DFT results

HSE predicts that Ba2SnTe3 (#164) has a unit cell dimension a of 4.827 Å, a c of 11.86 Å, a mass per unit volume of 5.386 g/cc, an avg. NN distance r_NN of 3.384 Å and a minimum interatomic distance of 3.284 Å.
r²SCAN gives ScPt2Sn (#194) a unit cell dimension a of 4.447 Å and a c of 8.708 Å.
r2SCAN+rVV10 predicts that ordered PdSe0.5S1.5 (#7) has a unit cell dimension a of 5.638 Å, a length of lattice vector b of 7.619 Å, a c of 5.545 Å, a mass per unit volume of 5.410 g/cc, an avg. NN distance r_NN of 2.221 Å and a conventional unit-cell parameter β of 90.21 °.
Experiment gives Ba3ZrRu2O9 (P63/mmc) a = 5.783, c = 14.251 Å (diffraction). r²SCAN predicts that Ba3ZrRu2O9 (P63/mmc) has a unit cell dimension a of 5.798 Å and a c of 14.29 Å.
r2SCAN+D3(BJ) gives Nb3Mo9S6As2Se16 (P31m) (close pair) a unit cell dimension a of 5.731 Å, a c of 25.33 Å and a closest separation of the As atom pair of 3.309 Å.
r²SCAN gives Sb_Pb (8-fold site) in orthorhombic PZO (1 in 8) a unit cell dimension a of 5.901 Å, a length of lattice vector b of 11.77 Å, a c of 8.247 Å, a mean dopant–neighbour distance over the 8 closest atoms of 2.815 Å and a relative variation of the volume per atom of -0.426 %.
r2SCAN+D3(BJ) gives CaSn2S5 (#59) a unit cell dimension a of 3.814 Å, a length of lattice vector b of 17.38 Å, a c of 6.460 Å, a mass per unit volume of 3.396 g/cc, an avg. NN distance r_NN of 2.429 Å and an average spacing between adjacent layers of 8.690 Å.
HSE gives CdHfF6 (#225) a unit cell dimension a of 8.469 Å, a mass per unit volume of 4.428 g/cc, an avg. NN distance r_NN of 2.031 Å and a minimum interatomic distance of 2.002 Å.